lanthanum cobalt oxide (LaCoO3) (No. 62); HSE; computed minimum vertical gap between the valence and conduction bands 2.66 eV [expt.: LaCoO3 (R-3c): band gap = 0.3 eV (at an unstated temperature, by optical conductivity)]
Cd3 Po1 Te3 Tl2 (No. 164); HSE; computed minimum vertical gap between the valence and conduction bands 0.82 eV
Cu1 Sb1 Se1 Te1 (No. 156); HSE06+D3; computed minimum vertical gap between the valence and conduction bands 1.18 eV; mass density 6.57 g/cc; decomposition energy (negative if stable) 51 meV per atom
sodium lithium barium hydride (NaLiBa2H6) (No. 225); HSE; computed minimum vertical gap between the valence and conduction bands 3.15 eV
Bi1 Ca1 Cl1 O2 (No. 107); HSE06+D3; computed minimum vertical gap between the valence and conduction bands 3.72 eV; computed band-gap energy (incl. SOC) 3.22 eV; mass density 5.97 g/cc; decomposition energy (negative if stable) 18 meV per atom
ramsdellite TiO2; HSE; computed minimum vertical gap between the valence and conduction bands 4.28 eV; mass density 3.89 g/cc; decomposition energy (negative if stable) 62 meV per atom [expt.: density = 3.87 g/cm³ (TiO2-R (ramsdellite)); TiO2 (anatase, I41/amd): smallest direct gap = 3.5 eV]
Li3CuO2 (P42/mcm); HSE; computed minimum vertical gap between the valence and conduction bands 3.37 eV
potassium platinum selenide (KPt2Se3) (No. 166); HSE; computed minimum vertical gap between the valence and conduction bands 1.57 eV
As1 F4 Li7 (No. 139); HSE; computed minimum vertical gap between the valence and conduction bands 2.85 eV
potassium sodium oxide (K3NaO2) (No. 72); HSE; computed minimum vertical gap between the valence and conduction bands 3.14 eV; mass density 2.41 g/cc; decomposition energy (negative if stable) 37 meV per atom
wurtzite-derived Zn2PN3; HSE; computed minimum vertical gap between the valence and conduction bands 4.97 eV
strontium lanthanum aluminum oxide (SrLaAlO4) (No. 107); r2SCANh; computed minimum vertical gap between the valence and conduction bands 4.58 eV; mass density 5.98 g/cc [expt.: SrLaAlO4 (tetragonal, I4/mmm): density = 5.93 g/cm³]